DFT results

compound; space group; system; method; result; measured
In6TeSe2S3; Cm, monoclinic; nanosheet, 1 ML; PBE+D3(BJ); "mean nearest-neighbour (NN) spacing 2.618 Å; distance between the outermost atomic planes 5.492 Å; a-axis length 6.920 Å"; -
chalcopyrite CuInS2; -; (110) face, slab thickness = 5.9 Å; DFT-PBE; calculated energy band gap 0.93 eV; bulk CuInS2 (chalcopyrite, I-42d): band gap 1.55 eV (single crystal, 4.2 K, photoluminescence)